Computed values

Ni2Cu3 (C2/m), +2% biaxial strain in the (001) plane, other dimensions held by revPBE (remark: doubtful) → DOS within ~0.2 eV of E<sub>F</sub> 0.797 states/eV per atom
WCrO<sub>6</sub> (P4/mmm), in the WMoO<sub>6</sub> lattice by PBE → DOS within ~0.2 eV of E<sub>F</sub> 0.441 states/eV per atom, maximum spin magnetic moment on a single atom 0.433 Bohr magnetons
Cr<sub>3</sub>MnSe<sub>4</sub> (P2/m), uniaxial [100] strain of +1.2% by r²SCAN → DOS within ~0.2 eV of E<sub>F</sub> 0.704 states/eV per atom, DOS spin polarization near E<sub>F</sub> -20.92 %, maximum spin magnetic moment on a single atom 4.046 Bohr magnetons
L12 FeNi3 (Pm-3m) by r²SCAN → DOS within ~0.2 eV of E<sub>F</sub> 0.568 states/eV per atom, average electron speed at the Fermi level 4.035 10⁵ m/s, DOS spin polarization near E<sub>F</sub> -56.09 %, polycrystalline shear modulus in the Voigt-Reuss-Hill approximation 107.3 GPa, Young's modulus (Voigt–Reuss–Hill average) 275.6 GPa, elastic tensor component C<sub>11</sub> 302.8 GPa; vs expt.: C11 246 GPa (298 K)
ScNi5 (P6/mmm), -0.8% uniaxial strain along [0001] by RPBE → DOS within ~0.2 eV of E<sub>F</sub> 0.966 states/eV per atom, DOS spin polarization near E<sub>F</sub> -39.20 %, maximum spin magnetic moment on a single atom 0.412 Bohr magnetons, elastic strain energy 0.755 meV atom⁻¹, uniaxial stress (tension positive) -2.086 GPa
cubic ReO<sub>3</sub>, uniaxial [001] strain of +1% by PBEsol (remark: doubtful) → DOS within ~0.2 eV of E<sub>F</sub> 0.224 states/eV per atom
L12 Pt<sub>3</sub>Ag by WC+SOC (remark: doubtful) → DOS within ~0.2 eV of E<sub>F</sub> 0.956 states/eV per atom
RuCoIrSi6 (Imm2) by PBEsol → DOS within ~0.2 eV of E<sub>F</sub> 0.341 states/eV per atom
MoGeC<sub>2</sub> (P3m1), uniaxial [0001] strain of +4.5% by LDA → DOS within ~0.2 eV of E<sub>F</sub> 0.430 states/eV per atom
HfZrSe<sub>2</sub>Te<sub>2</sub>, 2D sheet by MS2 (remark: doubtful) → DOS within ~0.2 eV of E<sub>F</sub> 0.149 states/eV per atom
GeS (F-43m) by LDA+SOC (remark: doubtful) → DOS within ~0.2 eV of E<sub>F</sub> 0.134 states/eV per atom
Ti<sub>5</sub>C<sub>2</sub>N<sub>3</sub> (C2/m), under biaxial strain of +1.5% in the (001) plane by PBE → DOS within ~0.2 eV of E<sub>F</sub> 0.362 states/eV per atom, elastic strain energy 8.187 meV atom⁻¹, average in-plane stress (σ<sub>xx</sub> + σ<sub>yy</sub>)/2 (tensile > 0) 8.567 GPa
CaCu5-type LaNi<sub>5</sub>, under biaxial strain of +1% in the (0001) plane by r²SCAN → DOS within ~0.2 eV of E<sub>F</sub> 0.699 states/eV per atom, DOS spin polarization near E<sub>F</sub> -55.75 %, maximum spin magnetic moment on a single atom 0.431 Bohr magnetons
hexagonal WVS4 (P-6m2), shear strain of +4.5% between the [0001] and [11-20] directions by PBE+D3(BJ) → DOS within ~0.2 eV of E<sub>F</sub> 0.300 states/eV per atom, DOS spin polarization near E<sub>F</sub> -38.61 %, maximum spin magnetic moment on a single atom 0.675 Bohr magnetons, elastic strain energy 1.825 meV atom⁻¹, shear stress component 0.699 GPa
TaNbN (P4/nmm) by r²SCAN → DOS within ~0.2 eV of E<sub>F</sub> 0.546 states/eV per atom
D03 Fe<sub>3</sub>Ga (Fm-3m) by LDA → DOS within ~0.2 eV of E<sub>F</sub> 0.946 states/eV per atom, average electron speed at the Fermi level 2.616 10⁵ m/s, DOS spin polarization near E<sub>F</sub> -46.78 %, maximum spin magnetic moment on a single atom 2.465 Bohr magnetons; vs expt.: ordered moment 2.5 μB (for Fe)
SbBN2 (Pmmn), at 3 GPa by MS2 → DOS within ~0.2 eV of E<sub>F</sub> 0.248 states/eV per atom
FePd<sub>2</sub>PtNi<sub>4</sub> (P4mm), uniaxial [001] strain of +2.25% by PBE → DOS within ~0.2 eV of E<sub>F</sub> 1.261 states/eV per atom, DOS spin polarization near E<sub>F</sub> -60.40 %, maximum spin magnetic moment on a single atom 3.034 Bohr magnetons, elastic strain energy 2.420 meV atom⁻¹, uniaxial stress (tension positive) 2.808 GPa
NaSn3 (Pm-3m), +1.2% uniaxial strain along [001] by PW91 → DOS within ~0.2 eV of E<sub>F</sub> 0.435 states/eV per atom
W<sub>2</sub>MoSi<sub>6</sub> (C2/m), under biaxial strain of +0.75% in the (001) plane by PBEsol → DOS within ~0.2 eV of E<sub>F</sub> 0.092 states/eV per atom, elastic strain energy 2.445 meV atom⁻¹, average in-plane stress (σ<sub>xx</sub> + σ<sub>yy</sub>)/2 (tensile > 0) 3.902 GPa
NiSi2 (Fm-3m) by AM05 → DOS within ~0.2 eV of E<sub>F</sub> 0.297 states/eV per atom, average electron speed at the Fermi level 6.552 10⁵ m/s
FeMnB (Ima2) by PBEsol → DOS within ~0.2 eV of E<sub>F</sub> 1.110 states/eV per atom, DOS spin polarization near E<sub>F</sub> 34.56 %, maximum spin magnetic moment on a single atom 0.786 Bohr magnetons
IrCo<sub>5</sub> (Amm2), at 6 gigapascals by PBE (remark: doubtful) → DOS within ~0.2 eV of E<sub>F</sub> 1.099 states/eV per atom
NbWS3Te (P3m1) by rev-vdW-DF2 → DOS within ~0.2 eV of E<sub>F</sub> 0.726 states/eV per atom
Li<sub>2</sub>HfMoO<sub>4</sub> (P-6m2) by PBE → DOS within ~0.2 eV of E<sub>F</sub> 0.639 states/eV per atom
Ti<sub>4</sub>CN<sub>3</sub> (Cmmm), +1.6% biaxial strain in (010), no Poisson relaxation by PBE → DOS within ~0.2 eV of E<sub>F</sub> 0.374 states/eV per atom
NiCuAl<sub>2</sub> (P4mm) by BLYP → DOS within ~0.2 eV of E<sub>F</sub> 0.312 states/eV per atom, average electron speed at the Fermi level 6.801 10⁵ m/s
AgBiBr<sub>4</sub> (R-3m) by LDA (remark: doubtful) → DOS within ~0.2 eV of E<sub>F</sub> 0.460 states/eV per atom
PtReSe<sub>4</sub> (P2/m) by rev-vdW-DF2 → DOS within ~0.2 eV of E<sub>F</sub> 0.593 states/eV per atom
WSeO<sub>6</sub> (P4/mmm), in the WMoO<sub>6</sub> lattice by PBE → DOS within ~0.2 eV of E<sub>F</sub> 0.560 states/eV per atom
FePtNi<sub>2</sub> (P2/m) by PBE → DOS within ~0.2 eV of E<sub>F</sub> 1.024 states/eV per atom, average electron speed at the Fermi level 2.881 10⁵ m/s, DOS spin polarization near E<sub>F</sub> -63.76 %, maximum spin magnetic moment on a single atom 2.811 Bohr magnetons
ZrTiSi2 (Pmc21) by PBEsol → DOS within ~0.2 eV of E<sub>F</sub> 0.291 states/eV per atom